DFT results

| Compound | Symmetry | Case | expt. | Functional | Result |
|---|---|---|---|---|---|
| rhombohedral ZnGeO$_3$ | R32 | - | - | HSE06 | theoretical minimum vertical band gap 3.831 eV |
| rhombohedral MgZnSSe | R3m | (10$\bar{1}$0) biaxial strain, ε = -0.8% | - | HSE06 | theoretical minimum vertical band gap 3.056 eV |
| triclinic BaAl$_2$SiSe$_6$ | P1 | - | - | evGW0@PBEsol | theoretical minimum vertical band gap 3.756 eV |
| 6H-SiC | P6$_3$mc | - | SiC (3C, F-43m): smallest direct gap 5.8 eV (X5v-X1c critical point transition, assigned with band calculation, reflectivity) | DD-PBE0 | theoretical minimum vertical band gap 4.086 eV |
| monoclinic HSbS$_2$ | C2/m | (010) in-plane biaxial strain of +2.4%, no out-of-plane cell relaxation | - | HSE06+D3(BJ) | theoretical minimum vertical band gap 2.200 eV; strain energy E$_s$ 3.502 meV atom⁻¹; mean in-plane stress σ$_∥$ (positive = tensile) 1.057 GPa |
| ilmenite-type ZnSnO$_3$ | - | (0001) biaxial strain, ε = +1.5% | unstrained ZnSnO3 (R-3): optical gap 3.7 eV (at an unstated temperature, by optical absorption) | DD-r²SCANH | theoretical minimum vertical band gap 4.253 eV |
| monoclinic K$_2$H$_2$SSe | Pm | - | - | HSE06 | theoretical minimum vertical band gap 4.088 eV |
| orthorhombic-II HfO$_2$ | - | (001) in-plane biaxial strain of +2.4%, no out-of-plane cell relaxation | unstrained HfO2 (monoclinic, P21/c): smallest direct gap 5.61 eV (powder, 300 K, diffuse reflectance) | HSE06 | theoretical minimum vertical band gap 5.039 eV; strain energy E$_s$ 19.28 meV atom⁻¹; mean in-plane stress σ$_∥$ (positive = tensile) 12.21 GPa |
| triclinic BaSrB$_2$S$_5$ | P1 | - | - | r²SCAN+D4 | theoretical minimum vertical band gap 2.899 eV |
| rhombohedral GaAl$_3$BAs$_5$ | R3m | (0001) biaxial strain, ε = -0.75% | - | PBEsol | theoretical minimum vertical band gap 0.231 eV |
| β-Si$_3$N$_4$ | P6$_3$/m | ε_[11$\bar{2}$0] = -1.5%, uniaxial | unstrained Si3N4 (c (cubic), Fd-3m): band gap 4.8 eV | r²SCAN+D3(BJ) | theoretical minimum vertical band gap 5.168 eV |
| monoclinic ordered Ga$_{0.4}$Al$_{0.6}$Sb | C2 | - | - | HSE06 | theoretical minimum vertical band gap 1.589 eV |
| tetragonal ordered Mg$_{0.5}$Zn$_{0.5}$O | I4$_1$/amd | keeping the MgNiO$_2$ lattice | Mg0.5Zn0.5O (alloy, P63mc): band gap 4.5 eV (film) | HSE06 | theoretical minimum vertical band gap 5.237 eV |
| monoclinic KSbS$_2$ | C2/c | - | band gap 1.67 eV (polycrystal, 300 K, database entry flagged as not calculated) | DSH | theoretical minimum vertical band gap 2.830 eV |
| Sc5InN6 | P2/m | - | - | HSE06 | theoretical minimum vertical band gap 1.566 eV; hole eff. mass (directional harmonic avg.) 0.477 m_0 |
| Mg2Cd4Se5Te | P3m1 | - | - | evGW0@r²SCAN | theoretical minimum vertical band gap 1.522 eV |